Simulation summary

tetragonal Ni₂S₂Tl (I4/mmm) by DFT-PBE -> cell volume per atom 19 Å³ per atom [expt.: volume 18.36 Å³/atom (diffraction)]
cubic perovskite H₃MgRb by DFT-r2SCAN -> cell volume per atom 14 Å³ per atom
monoclinic AlO₂₄Rh₅V₆ (C2/m) by DFT (LDA) -> cell volume per atom 11 Å³ per atom
cubic Dy₃Ga₂Ni₆ (Im3̄m) by DFT-r2SCAN -> cell volume per atom 16 Å³ per atom
monoclinic AlO₄P (C2/c) by DFT-r2SCAN -> cell volume per atom 23 Å³ per atom [expt.: volume 22.45 Å³/atom (diffraction)]
cubic RhSbZr (F4̄3m) by r2SCAN+rVV10 -> cell volume per atom 21 Å³ per atom
cubic Au₂HgZr (Fm3̄m) by DFT-r2SCAN -> cell volume per atom 19 Å³ per atom
tetragonal RhSi₃Th (I4mm) by DFT-r2SCAN -> cell volume per atom 18 Å³ per atom
tetragonal Be₂Ni₂Pt (P4/nmm), no spin by DFT-PBE -> cell volume per atom 10 Å³ per atom
rhombohedral BrInLa₂ (R3̄m) by r2SCAN+rVV10 -> cell volume per atom 32 Å³ per atom
cubic Mg₃Te₄Zn (P4̄3m) by BEEF-vdW -> cell volume per atom 36 Å³ per atom
tetragonal AsIr₂P₂Rh₄ (I4mm) by DFT-PBEsol -> cell volume per atom 14 Å³ per atom
trigonal FrHf₂N₃ (P3̄m1) by r2SCAN+rVV10 -> cell volume per atom 16 Å³ per atom
trigonal AsInO₆Sn (P312) by r2SCAN+rVV10 -> cell volume per atom 11 Å³ per atom
monoclinic O₈UV₂ (C2/m) by r2SCAN+rVV10 -> cell volume per atom 12 Å³ per atom [expt.: O8UV2 (Pnma): volume 15.90 Å³/atom (diffraction)]
Ba2ScIn3O8 (P21/c) by r2SCAN+rVV10 -> cell volume per atom 14 Å³ per atom
tetragonal CuSiTe₄Tl (I4̄) by r2SCAN+rVV10 -> cell volume per atom 30 Å³ per atom
orthorhombic B₄Ba₂Rh₅ (Fddd) by DFT-r2SCAN -> cell volume per atom 15 Å³ per atom
tetragonal BLiS₄Si (I4̄) by DFT-r2SCAN -> cell volume per atom 18 Å³ per atom
scheelite-type KO₄Tc by DFT-r2SCAN -> cell volume per atom 17 Å³ per atom [expt.: volume 16.99 Å³/atom (diffraction)]
rhombohedral Al₂MgO₆Si (R3) by DFT-r2SCAN -> cell volume per atom 8 Å³ per atom
zinc-blende InAs (F-43m) by r2SCAN+rVV10 -> cell volume per atom 28 Å³ per atom [expt.: volume 27.79 Å³/atom (diffraction)]
La3CuSnS7 (P63) by DFT-r2SCAN -> cell volume per atom 24 Å³ per atom
TiNb2Ru5Ge2 (R-3m) by DFT-r2SCAN -> cell volume per atom 14 Å³ per atom
cubic IrNiY₂ (Fm3̄m) by DFT-r2SCAN -> cell volume per atom 20 Å³ per atom
FeTe2 (Pa-3) by r2SCAN+rVV10 -> cell volume per atom 24 Å³ per atom [expt.: FeTe2 (Pnnm): volume 21.44 Å³/atom (diffraction)]
cubic Al₁₂Mo (Im3̄) by DFT-r2SCAN -> cell volume per atom 16 Å³ per atom
monoclinic HRbS (P2₁/m) by r2SCAN+rVV10 -> cell volume per atom 26 Å³ per atom
α-BeO₄S by DFT-r2SCAN -> cell volume per atom 12 Å³ per atom [expt.: volume 11.59 Å³/atom (diffraction)]
cubic BiNiSe (P2₁3) by r2SCAN+rVV10 -> cell volume per atom 20 Å³ per atom
monoclinic Ge₄O₁₄Pb₃SnZn (C2) by DFT-PBEsol -> cell volume per atom 14 Å³ per atom
rhombohedral FeMn₂O₆Ta (R3) by r2SCAN+U -> cell volume per atom 11 Å³ per atom